{"formula": "SiGe", "sg": "Fmmm", "case": "at 1 GPa", "xc": "PET-OMAD-S (machine-learned potential)", "lowest ω_opt(Γ) (< 0 if imaginary) [cm^-1]": 105.9}
{"formula": "LaTaO4 (lanthanum tantalate)", "sg": "I4_1/amd", "xc": "vdW-DF-cx", "remark": "without LO-TO splitting", "highest Γ-point phonon frequency [cm^-1]": 892, "lab value": "LaTaO4 (P21/c): highest zone-centre phonon = 832 cm⁻¹ (polycrystal, 97.5% dense, infrared reflectivity fit)"}
{"formula": "VLa2MgO6", "sg": "R-3", "xc": "r2SCAN+D3(BJ)", "highest spin magnetic moment among all atomic sites [μB]": 0.828}
{"formula": "Pt3Nb2Ta", "sg": "P4/mmm", "xc": "HISS", "density of states N(E) averaged over approximately EF ± 0.2 eV [states/eV per atom]": 0.377}
{"formula": "Nb2ZrSi2", "sg": "P4/mbm", "xc": "r2SCAN meta-GGA", "bulk resistivity at room temperature [μΩ cm]": 26.3}
{"formula": "CdPb4Te2Se3", "sg": "Cm", "xc": "DFT-LDA", "V/N [Å³/atom]": 28.3}
{"formula": "RbCsPtC2", "sg": "P3m1", "xc": "DFT (PBEsol)", "remark": "doubtful", "average ε∞": 7.921, "directionally averaged long-wavelength refractive index": 2.814}
{"formula": "ZrTiSe3S3", "sg": "Pm", "xc": "rVV10", "harmonic average of the effective mass of holes over crystal directions [m_e]": 0.503, "G_VRH [GPa]": 23.21, "VRH Young's modulus [GPa]": 58.58, "highest Γ-point phonon frequency of the simulation cell [cm^-1]": 405.4, "ZrTiS6–ZrTiSe6 mixing energy (Pm endmembers as reference) [meV/atom]": 6.023, "Poisson's ratio (Hill)": 0.262}
{"formula": "GeCu2O4", "sg": "Fddd", "case": "(110)-plane biaxial strain: +1%", "xc": "CHGNet 0.3.0 (machine-learned potential)", "remark": "without LO-TO splitting", "highest Γ-point phonon frequency [cm^-1]": 659}
{"formula": "CuAgGa4As2S4", "sg": "C222", "xc": "PET-MAD-S 1.6 (machine-learned potential)", "bulk modulus K [GPa]": 67}
{"formula": "BaLi4Sb2", "sg": "R-3m", "xc": "r2SCAN+rVV10", "V/N [Å³/atom]": 24.5}
{"formula": "Ti4Si3Ge", "sg": "C2/m", "xc": "HSE06 hybrid DFT", "remark": "doubtful: it includes the strain energy of another functional's geometry", "formation enthalpy [eV/atom]": -0.55}